DFT results

Compound & Symmetry & Functional & Average volume per atom [Å³ per atom] & observed \\
\hline
AgCuZnSiS4 & I-4, #82 & HSE06 hybrid DFT & 20 & - \\
Zn3Te2Se & Cc, #9 & r²SCAN+rVV10 & 26 & - \\
tetragonal LaVO4 & - & r2SCAN meta-GGA & 15 & LaVO4 (P21/c): volume 13.90 Å³/atom (293 K, diffraction) \\
Cs2GeTe3 & C2/m, #12 & r²SCAN+rVV10 & 44 & - \\
Ra2NiPtO6 & P-3m1, #164 & r²SCAN+U & 15 & - \\
EuHgSn2P2 & P-3m1, #164 & r²SCAN+rVV10 & 26 & - \\
LiBa24Sb6I29 & Cm, #8 & HSEsol & 49 & - \\
AgCdAuSnS4 & I-4, #82 & r²SCAN+rVV10 & 24 & - \\
Ga11AlO18 & Cm, #8 & r²SCAN+rVV10 & 10 & - \\
La6AgSb5 & Cmcm, #63 & r2SCAN meta-GGA & 35 & - \\
Li2CaLuMgAlN4 & P21/c, #14 & r2SCAN meta-GGA & 11 & - \\
Li3Hf7Ir7Cu3Ga3Sb4 & R3, #146 & r2SCAN meta-GGA & 17 & - \\
Li6AcSb3 & R-3m, #166 & r²SCAN+rVV10 & 22 & - \\
Co5Ni3B4 & Amm2, #38 & r2SCAN meta-GGA & 9 & - \\
BiSbF8 & P-1, #2 & HSE06 hybrid DFT & 16 & - \\
Na2ThI4Cl2 & P42/mnm, #136 & r²SCAN+rVV10 & 38 & - \\